Calculated properties

With an optimally tuned hybrid (PBE-based), we obtain for monoclinic Hg$_{2}$NbCl$_{7}$ [Cc] a tuned share of exact exchange at short range of 35.9 % and a spread of the Wannier function that it's tuned on of 1.34 Å².

With r²SCAN+rVV10 with independent particles and HSE06's gap, at 589 nm, we obtain for monoclinic Sn$_{3}$I$_{8}$Cl$_{12}$ [C2] a birefringence at 589 nm, if that lies below the direct gap of 1.837 and a refractive index at 589 nm, if that lies below the direct gap of 2.96.

As measured, IrPS (pyrite type) has a density of 9.4 g/cm³ (298 K, X-ray density). Calculations on orthorhombic IrPS [Pca2$_{1}$] with DFT-r2SCAN yield a density of 9.30 g/cm³, an energy above competing phases of -212 meV/atom and a cohesive energy of 5.37 eV/atom.

Calculations on monoclinic RbVB$_{2}$O$_{6}$ [Cc] with DFT (LDA) yield a volume of 12.2 Å³/atom.

Calculations on orthorhombic UFeB$_{2}$ [Pnma] with DFT-r2SCAN yield a bulk modulus of 152 GPa.

With DFT-r2SCAN, we obtain for δ-aluminium oxyhydroxide [Pmn2$_{1}$] a static dielectric constant of 9.4.

Calculations on RbLiSnO2 [C2/m] with DFT-HSE06 yield a computed least direct gap of 3.24 eV.

With DFT-r2SCAN, we obtain for rhombohedral Tl$_{2}$HfF$_{6}$ [R3m] a computed band gap of 4.94 eV.

Calculations on orthorhombic Hf$_{2}$TiN [Amm2] with PBEsol, quasi-harmonic to first order yield a mean linear thermal expansion at 300 K by PBEsol of 5.8 10⁻⁶/K, a mean linear thermal expansion from 300 to 1000 K by PBEsol of 6.3 10⁻⁶/K and a mean Grüneisen parameter at 300 K by PBEsol of 1.13.

With DFT-r2SCAN, we obtain for tetragonal Y$_{2}$SnSbTe$_{2}$ [P$\bar{4}$m2] a phonon-limited resistivity at 300 K along the best direction of 30.19 μΩ cm, a ratio of the highest to the lowest resistivity by direction of 5.92, a phonon-limited resistivity at 77 K by Ziman's formula in r2SCAN of 8.39 μΩ cm, a rise of the phonon-limited resistivity with temperature at 300 K in r2SCAN of 0.35 % per K, a Drude lifetime of the electrons at 300 K in r2SCAN of 6.8 fs and a plasma energy in r2SCAN of 4.16 eV.

With DFT-PBE, we obtain for trigonal Y$_{4}$ZrGe$_{3}$ [P$\bar{3}$1m] a formation energy of -0.81 eV/atom.

Calculations on hexagonal Mg$_{3}$CuAl$_{3}$Si$_{2}$ [P$\bar{6}$2m] with DFT-r2SCAN yield a magnetic moment of 0.00 μB/atom.

Calculations on rhombohedral LiRaBr$_{3}$ [R$\bar{3}$c] with DFT-r2SCAN yield an electronic permittivity of 3.49.

With DFT-r2SCAN, we obtain for tetragonal Ti$_{2}$Rh [I4/mmm] a share of sunlight that a flat surface absorbs of 39 %, a plasmonic quality −ε1/ε2 at 800 nm of 0.00, a reflectance at 800 nm of 57 % and a transmittance of daylight through a film 10 nm thick of 14 %.

With DFT-r2SCAN, we obtain for trigonal Bi$_{2}$TeS$_{2}$ [P3m1] a computed band gap of 1.18 eV.

Calculations on trigonal Lu$_{3}$ScS$_{2}$Cl$_{4}$ [P3m1] with r²SCAN+rVV10 yield a density of 5.92 g/cm³, an energy above competing phases of 18 meV/atom, a cohesive energy of 5.18 eV/atom and a states at Fermi level of 0.34 per eV per atom.

Calculations on hexagonal LaHI$_{2}$ [P6$_{3}$/mmc] with DFT-HSE06 yield a computed least direct gap of 4.06 eV.

With at 532 nm, r²SCAN carried to HSE06's gap by Miller's rule, we obtain for SD-Li$_{2}$PO$_{2}$N (wavelength: 532) a largest phase-matched effective d at 532 nm of 0.41 pm/V, a phase-matched d²/n³ at 532 nm of 0.04 pm²/V², a powder's d at 532 nm of 0.48 pm/V and a d for like polarisations at 532 nm in the best direction of 0.70 pm/V.

When LuN (Fm-3m) is measured, the volume is 13.53 Å³/atom (diffraction). Calculations on cubic LuN (lutetium nitride) [Fm$\bar{3}$m] with r²SCAN+rVV10 yield a volume of 13.2 Å³/atom.

With PBEsol, harmonic, we obtain for tetragonal Pd$_{5}$AlP [P4/mmm] a lowest optical phonon at Γ (negative if imaginary) by PBEsol of 89 cm⁻¹, a highest phonon at Γ without the LO shift by PBEsol of 354 cm⁻¹, a lowest phonon among the waves that double the cell (negative if imaginary) by PBEsol of 25 cm⁻¹, a most imaginary phonon (negative, or 0 if there is none) by PBEsol of 0 cm⁻¹, a top of the phonon spectrum by PBEsol of 358 cm⁻¹ and a mean phonon frequency by PBEsol of 183 cm⁻¹.

With DFT-HSE06, we obtain for monoclinic RaBaN$_{2}$H$_{2}$ [P2$_{1}$/m] a computed least direct gap of 2.07 eV and a computed band gap with spin-orbit coupling of 1.95 eV.

With DFT-PBEsol, we obtain for tetragonal Ac$_{2}$HgCdGa$_{6}$ [P$\bar{4}$m2] a formation energy of -0.49 eV/atom.

When Al4CO4 (Cmc21) is measured, the volume is 12.46 Å³/atom (diffraction). With DFT-r2SCAN, we obtain for tetragonal Al$_{4}$CO$_{4}$ (aluminum tetraoxycarbide) [I$\bar{4}$] a volume of 11.7 Å³/atom.

With DFT-r2SCAN, we obtain for rhombohedral Ac$_{2}$GaRhO$_{6}$ [R$\bar{3}$] a shear modulus of 45 GPa and a Young's modulus of 124 GPa.

Calculations on calcite-type indium borate with G₀W₀@r²SCAN (with r²SCAN's spin-orbit coupling added) yield a computed excess of the least direct gap over the band gap by G0W0 with spin-orbit coupling of 0.48 eV.

With DFT-r2SCAN, we obtain for tetragonal YMg$_{2}$Tl [P4/mmm] a formation energy of -0.28 eV/atom.

Calculations on monoclinic Ir$_{3}$Te$_{4}$ [C2/m] with r²SCAN+rVV10 yield a formation energy of -0.12 eV/atom.

With r²SCAN+rVV10, we obtain for kesterite silver zinc tin sulfide a hole mass in the heaviest direction of 1.02 mₑ, a holes' distance to the next band at their edge of 0.22 eV, an electrons' least distance to the next band, among the states near their edge of 1.84 eV, a holes' least distance to the next band, among the states near their edge of 0.15 eV and a mean mass of the heavier carrier of 0.76 mₑ.

Calculations on NbOCl2 [C2] (temperature: 300) with r²SCAN+D4 yield a lattice thermal conductivity in r2SCAN with dispersion forces at 300 K in the best direction of 13.3 W/(m K), a lattice thermal conductivity in its worst direction at 300 K by the Boltzmann equation in r2SCAN of 0.63 W/(m K), a ratio of the lattice thermal conductivity in r2SCAN with dispersion forces at 300 K in the best direction to that in the worst of 21.1, a mean lattice thermal conductivity with one isotope of each element at 300 K by the Boltzmann equation in r2SCAN of 8.50 W/(m K), a mean width of the phonons, as a share of their frequency, in r2SCAN with dispersion forces at 300 K of 1.9 % and a share of the lattice thermal conductivity that is tunnelling between modes at 300 K by the Boltzmann equation in r2SCAN of 2 %.

Calculations on cubic Cs$_{2}$Sn$_{2}$O$_{3}$ [I2$_{1}$3] with r²SCAN+rVV10 yield a hole mass in the heaviest direction of 0.37 mₑ, a holes' distance to the next band at their edge of 1.52 eV, an electrons' least distance to the next band, among the states near their edge of 0.00 eV, a holes' least distance to the next band, among the states near their edge of 1.35 eV, a distance from the electrons' edge to the other spin's of 0.00 eV and a distance from the holes' edge to the other spin's of 0.00 eV.

With G₀W₀@r²SCAN, we obtain for tetragonal MgIn$_{2}$Te$_{4}$ (magnesium indium telluride) [P$\bar{4}$2m] (start: r²SCAN) a least direct gap by G0W0 from r2SCAN of 1.83 eV and an excess of the least direct gap over the band gap by G0W0 from r2SCAN of 0.00 eV.

Calculations on tetragonal Na$_{2}$Li$_{7}$As$_{3}$ [I4/mmm] with DFT-PBEsol (remark: without LO-TO splitting) yield a highest zone-center phonon of 427 cm-1.